Benchmark for LiOH (P4/nmm)

Formation energy: calculated: GGA-PBEsol -1.588 eV/atom; SCAN -1.664 eV/atom; PBE0 -1.611 eV/atom; BLYP -1.64 eV/atom; BEEF-vdW, with its ensemble's spread -1.579 eV/atom; HSEsol -1.64 eV/atom; GGA-PBE -1.557 eV/atom; DFT-LDA -1.796 eV/atom; MACE-MPA-0 (a learned potential that was trained on PBE), at its own relaxed structure and not DFT's -1.521 eV/atom; r2SCAN+D3 -1.672 eV/atom; r²SCAN -1.642 eV/atom; r2SCAN+D3(BJ) -1.673 eV/atom; HSE -1.607 eV/atom; SevenNet-l3i5+D3(BJ) (machine-learned potential) -1.595 eV/atom | experiment: -484.93 kJ/mol, or -1.6753 eV/atom (formation enthalpy, 298.15 K); -487.4 kJ/mol, or -1.684 eV/atom (formation enthalpy, powder, 298.15 K, solution calorimetry in water)
Density: calculated: r²SCAN 1.51 g/cm³; r2SCAN+D4 1.54 g/cm³; r2SCAN+rVV10 1.56 g/cm³; SCAN 1.52 g/cm³; optB86b-vdW 1.49 g/cm³; HSE 1.41 g/cm³; rev-vdW-DF2 1.47 g/cm³; GGA-PBE 1.36 g/cm³; r2SCAN+D3(BJ) 1.59 g/cm³; PBE+D3(BJ) 1.575 g/cm³; HSE06+D3 1.62 g/cm³ | experiment: 1430 kg/m³, or 1.43 g/cm³; 1.45 g/cm³ (298 K)